According to PBEsol, cubic perovskite silver tantalate has an atomic volume of 12.4 A^3/atom. Experiment gives AgTaO3 (R3c) a volume of 12.10 Å³/atom (diffraction). At the HSE06@PBE level, Al2AsSb (P3m1, #156) (ε_biax = -3% in the (0001) plane, all other strains zero) shows a computed Eg of 1.11 eV.